Computed values

21H-SiC [P3m1], -3% biaxial strain in the (0001) plane by r2SCAN meta-GGA -> cell volume per atom 9.8 A^3/atom; vs measured: unstrained SiC (27-layer polytype, R3m): volume = 10.34 Å³/atom (diffraction)
B<sub>2</sub>Al<sub>4</sub>As<sub>5</sub>P [P3m1, no. 156] by SevenNet-l3i5 (machine-learned potential) -> C<sub>44</sub> 27.46 GPa, Poisson's ratio (Voigt–Reuss–Hill average) 0.316, estimated Vickers hardness (empirical correlation) 4.771 GPa, polycrystalline longitudinal elastic wave velocity v<sub>l</sub> 5.631 km/s, v<sub>t</sub> (polycrystal) 2.918 km/s, Debye temperature derived from elastic moduli 358.5 K